Computed values

Sc4In2C (scandium indium carbide) (#139)
functional: HSE06
remark: doubtful: it includes the strain energy of another functional's geometry
enthalpy of formation: -0.55 eV/atom

YBS3 (C2/m)
functional: evGW0@r2SCAN
calculated E_g (direct): 3.096 eV

Ba4As2ClBr (P2/m), on the lattice of Sr4As2ClBr
functional: LDA
calculated VBM–CBM gap: 0.55 eV

ordered Mg0.5Zn0.5Ga3 (#123)
functional: PBEsol
bulk modulus: 61 GPa

FrCs3I4 (francium cesium iodide) (#65)
functional: PBEsol+SOC
remark: doubtful: it includes the strain energy of another functional's geometry
enthalpy of formation: -1.66 eV/atom

AlGaNP (#160), (0001) plane strained biaxially by -0.5%
functional: HSE06
calculated VBM–CBM gap: 0.00 eV

cinnabar-type HgSe, (11-20) plane strained biaxially by +3%
functional: rVV10
remark: without LO-TO splitting
ω_max(Γ): 200 cm⁻¹
experimental value: unstrained HgSe (F-43m): highest zone-centre phonon 133 cm⁻¹ (90 K, Raman scattering)

ordered CdSe0.2Te0.8 (#160), (0001) plane strained biaxially by -1%
functional: PBEsol
lowest zone-centre optic mode frequency (negative when imaginary): 20.53 cm⁻¹

ordered Y2S2Te0.5Se0.5 (#12)
functional: HSE06
remark: without LO-TO splitting
ω_max(Γ): 321 cm⁻¹

Bi2ScAlO6 (bismuth scandium aluminum oxide) (#146), (0001) plane strained biaxially by -0.75%
functional: r2SCAN
cell parameter a: 5.521 Å
unit-cell edge length c: 13.96 Å
calculated density: 7.917 g/cm3
average nearest-neighbor distance: 2.004 Å
shortest Al nearest-neighbour distance: 1.885 Å
distance from Al to its farthest first-shell neighbor: 1.966 Å

SSe3SnW (#156)
functional: HSE06
remark: doubtful
calculated E_g (direct): 1.612 eV

AgScPbO4 (I-4)
functional: SevenNet-l3i5 (machine-learned potential)
Hill shear modulus: 8.55 GPa
modulus of elasticity (Hill average): 24.03 GPa
elastic stiffness c11: 43.21 GPa
elastic stiffness c12: 36.67 GPa
elastic stiffness c13: 44.12 GPa
elastic stiffness c33: 69.40 GPa